Simulation summary

1. epsilon-Cu3Sn (Pmmn): r2SCAN unit-cell edge length a 4.287 Å, b lattice parameter 5.484 Å, cell parameter along the c axis 4.786 Å, D_calc 9.129 g/cm³, nearest-neighbor distance averaged over all atoms 2.612 Å, closest atom–atom distance 2.580 Å; vs lab value: a = 4.32, b = 5.49, c = 4.74 Å (diffraction, on the paper's own axes), density = 8.9 g/cm³ (orthorhombic Cu3Ti type)
2. ScNiSi (Pnma): PET-OMat-S (machine-learned potential) formation energy -0.88 eV per atom
3. Y3Sc5N8 (Pmm2), neutral N vacancy (site 1 of 6), 32-atom simulation cell: PBEsol average outward displacement of the defect's nearest neighbors 0.068 Å, maximum displacement of a host atom from its unrelaxed position 0.099 Å
4. ordered GaTe0.75Se0.25, two-dimensional (2D) nanosheet: HSE06@PBE (remark: doubtful) conduction band minimum below the vacuum level 3.73 eV
5. HfTiGe2Si2 (C2), (100)-oriented surface, 8.7 Å thick film: PBE (remark: doubtful: it includes the strain energy of another functional's geometry) surface energy 1.48 J m⁻²
6. Bi2Te2Se (R-3m), sheet, 1 layer: r2SCAN+D3(BJ) conduction band minimum below the vacuum level 4.39 eV
7. Hf2ZrCN2 (P-3m1), (10-10)-oriented surface, 5.6 Å thick film: PBEsol (remark: doubtful: it includes the strain energy of another functional's geometry) surface energy 3.13 J m⁻²
8. ordered Ge0.625Si0.375 (Pmm2), Ga substituting for Ge (next to 4 Ge), 1 out of 20: PET-OMat-S (machine-learned potential) substitutional energy 0.17 eV
9. ordered AlP0.5Sb0.5 (P3m1), (11-20)-oriented surface, 6.1 Å thick film: r2SCAN ionization potential (IP) 5.34 eV
10. rhombohedral antimony(III) selenide, two-dimensional (2D) nanosheet, 1-layer: r2SCAN+D4 conduction band minimum below the vacuum level 4.74 eV; vs lab value: Sb2Se3 (Pnma): electron affinity = 4.15 eV
11. GeBi2Te4 (R-3m), two-dimensional (2D) nanosheet, number of layers: 2: HSE06 computed bandgap energy 0.98 eV; vs lab value: bulk GeBi2Te4 (R-3m): band gap = 0.18 eV
12. AlGa2N3 (Imm2), (100)-oriented surface, 4.7 Å thick film: HSE06@PBE computed bandgap energy 2.53 eV; vs lab value: AlGa2N3 (alloy, P63mc): band gap = 4.09 eV (film, photoluminescence peak)
13. Si3H (P-3m1): LAK (remark: doubtful: it includes the strain energy of another functional's geometry) formation energy 0.01 eV per atom
14. cubic cesium hexaiodozirconate, (111)-oriented surface, 13.3 Å thick film: HSE06@PBE conduction band minimum below the vacuum level 3.08 eV
15. elemental selenium (Pbam): PBEsol+D3 DOS within ~0.4 eV of E_F 0.472 states/eV per atom
16. cobalt monoaluminide, film, in (110) orientation,, film thickness ~10 Å: PBE unit-cell edge length a 2.851 Å, b lattice parameter 4.032 Å, nearest-neighbor distance averaged over all atoms 2.439 Å, out-of-plane distance between the outermost atoms 8.273 Å